Q: What does LDA give for NiBr2 (nickel bromide) (P-3m1) (relaxed from C2/m)?
A: The maximum spin magnetic moment on a single atom is 1.343 μ_B.
When NiBr2 (R-3m) is measured, the ordered moment is 2 μB (for Ni).

Q: What does GW (G₀W₀@PBE) give for RbYS2 (R-3m) ((11-20) biaxial strain, ε = +1%)?
A: The calculated Eg (direct) is 4.493 eV.

Q: What does rev-vdW-DF2 give for Ge2As2Te5 (P-3m1) (at 6 GPa)?
A: The average volume per atom is 24.9 Å³ per atom.

Task: estimate the r2SCAN+D3(BJ) result for NaCl (Fm-3m) (on the lattice of NaBr) (remark: without LO-TO splitting).
Answer: highest optical phonon frequency at Γ 115 1/cm
Experimentally, NaCl (Fm-3m) has a highest zone-centre phonon of 164 cm⁻¹ (film, far-infrared transmission).

Q: What does r²SCAN give for TiTaAlC (P-6m2)?
A: The DOS near EF (about ±0.4 eV) is 0.316 states/eV per atom.

Task: estimate the r²SCAN result for AlBP2 (P-4m2).
Answer: average volume per atom 15.8 Å³ per atom

Q: What does PBE give for rock salt barium sulfide (Fm-3m)?
A: The theoretical density is 4.239 g cm⁻³, the average distance from each atom to its closest neighbor is 3.213 angstrom, the cell length a is 6.426 angstrom and the mean distance between the sulfur site and the 6 closest atoms is 3.213 angstrom.
When it is measured, the density is 4.25 g/cm³ (given as specific gravity) and a = 6.386 Å (powder, XRD).

Q: What does AM05 give for L10 PtNi (P4/mmm) (at 4 GPa)?
A: The average volume per atom is 12.5 Å³ per atom.

Q: What does PBE give for rock salt nickel oxide (at 10 GPa) (remark: doubtful)?
A: The cell length a is 4.101 angstrom, the theoretical density is 7.194 g cm⁻³, the average distance from each atom to its closest neighbor is 2.050 angstrom, the shortest O–neighbor distance in the first coordination shell is 2.050 angstrom, the longest O bond length in the first coordination shell is 2.050 angstrom and the ΔV/V is -4.264 %.
In experiments on NiO (Fm-3m) at ambient pressure, a = 4.177 Å (298 K). In experiments on NiO (cubic, Fm-3m) at ambient pressure, the density is 6.67 g/cm³ (298 K).

Task: estimate the PBEsol result for PbHgZn6S8 (P3m1).
Answer: average volume per atom 21.3 Å³ per atom

Task: estimate the MS2 result for a two-dimensional crystal of GeSe (germanium selenide) (ε_biax = +1.6% in plane).
Answer: valence band maximum below the vacuum level 4.76 eV

Task: estimate the LDA result for ordered Sn0.25Ge0.625Si0.125 (I-42m) ((001) biaxial strain, ε = +1%).
Answer: energy relative to the unstrained structure 1.778 meV/atom and average of the two in-plane principal stresses (tension taken as positive) 1.163 GPa

Q: What does PBE give for LiCo7O8 (R-3m)?
A: The average volume per atom is 9.2 Å³ per atom.

Task: estimate the PBE+U result for Ba2HfVO6 (P4/mmm).
Answer: net spin moment 0.10 Bohr magnetons per atom

Task: estimate the PBE result for GaSb (gallium antimonide).
Answer: average volume per atom 30.0 Å³ per atom

Task: estimate the PBE+U result for GdCdBi2 (P6/mmm).
Answer: maximum spin magnetic moment on a single atom 6.960 μ_B

Task: estimate the PBEsol result for LiC (Immm) ((010) biaxial strain, ε = +1%).
Answer: lowest optical-branch frequency at the BZ center (negative for an imaginary mode) 278.4 1/cm, mean high-frequency relative permittivity 3.387 and directionally averaged long-wavelength refractive index 1.841

Task: estimate the PBEsol result for a two-dimensional crystal of Mg2PBr (remark: without LO-TO splitting).
Answer: highest optical phonon frequency at Γ 425 1/cm

Task: estimate the PBE+rVV10L result for HfZr2N3 (C2/m).
Answer: DOS near EF (about ±0.4 eV) 0.307 states/eV per atom

Q: What does PET-OMat-S (machine-learned potential) give for InGaAlAs3 (P3m1) (remark: without LO-TO splitting)?
A: The highest optical phonon frequency at Γ is 345 1/cm.

Q: What does SCAN give for Ge6SeTe5 (Cm) (-2% biaxial strain in the (001) plane)?
A: The harmonic mean of the directional hole effective masses is 0.174 m_0, the energy relative to the unstrained structure is 3.136 meV/atom and the average of the two in-plane principal stresses (tension taken as positive) is -0.487 GPa.

Q: What does SevenNet-0 (machine-learned potential) give for AlYO3 (P3m1)?
A: The enthalpy of formation is -3.02 eV/atom.
In the lab, AlYO3 (perovskite, Pnma) shows a formation enthalpy of -1813.4 kJ/mol, or -3.7589 eV/atom (298 K).

Task: estimate the PBEsol result for CuSbS2 (copper antimony disulfide) (Pnma) (shear strain of +1.8% between the [100] and [001] directions).
Answer: harmonic mean of the directional hole effective masses 2.617 m_0, energy relative to the unstrained structure 0.558 meV/atom and τ 0.494 GPa

Task: estimate the LDA result for Ti3Pt2CuAl6 (Imm2) ((010) biaxial strain, ε = +2%).
Answer: DOS near EF (about ±0.4 eV) 0.536 states/eV per atom, energy relative to the unstrained structure 8.236 meV/atom and average of the two in-plane principal stresses (tension taken as positive) 4.420 GPa